DFT results

tetragonal strontium titanate, (100) facet, 11.1 Å thick film / rigid-ion Morse (force field) (remark: doubtful) / surface energy 1.7 J/m2
titanium orthosilicate (TiSiO4) in F-43m / PBEsol / lattice constant a 7.908 Å
YbSi in Cmcm / PBEsol (remark: doubtful: two programs disagree under PBEsol) / density of states within about 0.2 eV of the Fermi level 0.409 states/eV per atom / mean Fermi velocity 3.784 10⁵ m/s
3R-molybdenum diselenide, nanosheet, 3 ML / HSE06@PBE / theoretical band gap 1.4 eV; vs experimental value: MoSe2 (R3m): optical gap 1.54 eV (nanostructure, 1 layer, photoluminescence)
Sn2S3Se in Cm, nanosheet, 3 ML / r²SCAN+D3(BJ) / cleavage energy 0.3 J/m2
chromium monoboride (CrB), slab cut parallel to the (001) plane, thickness t ≈ 9 Å / PBEsol / work function 4.8 eV
HgIn in R-3m, Sn on the In site (Sn_In), +2.4% biaxial strain in the (0001) plane, 1/16 doping / PBEsol / substitution energy 0.1 eV
B2 NiMn in Pm-3m / SevenNet-0 (machine-learned potential) / volume 12 Å³/atom; vs experimental value: volume 13.23 Å³/atom (diffraction)